Computed values

When α-Si3N4 in P31c is calculated with HSE06@PBE, the calculated widest gap near the Fermi level is 6.171 eV and the calculated gap between filled and empty levels is 6.171 eV. As measured, Si3N4 (P31c) has an optical gap of 5.6 eV (powder, diffuse reflectance edge).
We ran GGA-PBEsol on Ga4Sb3As in P-43m and found that its bulk modulus is 55 GPa.
When S in P3_221 is calculated with PET-OMAD-S+D3(BJ) (machine-learned potential), the volume is 20.3 Å³ per atom. In the lab, S (Fddd) shows a volume of 25.78 Å³/atom (diffraction).
We ran GGA-PBE on a (11-20)-oriented AuAg3 surface in R-3m (5.9 Å film) and found that its work function is 4.37 eV.